Computed values

compound; symmetry; system; theory; remark; result; experiment
Zn6SSe3Te2; P3m1; -; Stillinger-Weber (force field); -; "G_Hill 34.49 GPa; Hill-averaged Young's modulus 91.03 GPa; elastic constant C11 152.2 GPa; elastic constant C12 70.75 GPa; elastic constant C13 51.41 GPa; elastic constant C33 116.8 GPa"; -
AuBiTe2; P3m1; -; r²SCAN; -; "electronic density of states near the Fermi level (within about 0.2 eV) 0.227 states/eV per atom; mean carrier speed at the Fermi energy 3.197 10⁵ m/s"; -
YSc2InN4; Cccm, orthorhombic; -; PBEsol; -; mean atomic volume 12.3 Å^3/atom; -
KNbSe2; P63/mmc, hexagonal; -; PET-OMAD-S (machine-learned potential); without LO-TO splitting; ω_max(Γ) 300 1/cm; -
Pt; Fm-3m; -; rSCAN; -; "mean carrier speed at the Fermi energy 4.323 10⁵ m/s; energy with respect to the hexagonal close-packed structure -59.56 meV atom⁻¹"; -
Si2GeSn; P3m1; +3% biaxial strain in the (0001) plane; r²SCAN; -; mean atomic volume 25.5 Å^3/atom; -
Zn2SeTe; P3m1, trigonal; (11-20)-plane biaxial strain: +1.5%; PBE; -; "strain-induced change in total energy 3.121 meV atom⁻¹; average of the two in-plane principal stresses (tension taken as positive) 1.352 GPa"; -
3C-SiC; F-43m; -1% biaxial strain in the (001) plane; PBE+D3; -; min. optical phonon freq. at Γ (imag. as negative) 794.7 1/cm; -
CuS; P42/mmc, tetragonal; at 5 GPa; LDA; without LO-TO splitting; ω_max(Γ) 388 1/cm; CuS (P63/mmc): highest zone-centre phonon 475 cm⁻¹ (film, Raman spectroscopy)
CsTlI2; P-3m1, trigonal; -; PET-MAD-S 1.6 (machine-learned potential); -; "elastic constant C44 10.10 GPa; isotropic Poisson ratio (VRH) 0.323; polycrystalline longitudinal sound velocity 1.961 km s⁻¹; shear sound speed (polycrystalline) 1.002 km s⁻¹; Debye temperature derived from elastic moduli 90.58 K"; -
SnSiO4; Cmmm, orthorhombic; ε_[100] = +1%, uniaxial; GW (G0W0 from LDA); -; calculated minimum direct band gap 3.740 eV; -
LaPb2TaO6; Pmm2, orthorhombic; -; SevenNet-l3i5 (machine-learned potential); without LO-TO splitting; ω_max(Γ) 811 1/cm; -
SrIn2SbP; P63mc, hexagonal; -; MACE-MPA-0 (machine-learned potential); without LO-TO splitting; ω_max(Γ) 201 1/cm; -
Sb2Te3; R-3m, rhombohedral; at 4 GPa; PBE+D3(BJ); -; relative volume change -7.264 %; -
BaMoS4; I41/a; -; PBEsol; -; effective mass of electrons 1.48 m_e; -
IrPtSi2; Pmn21; -; PBEsol; -; E_form -0.79 eV per atom; -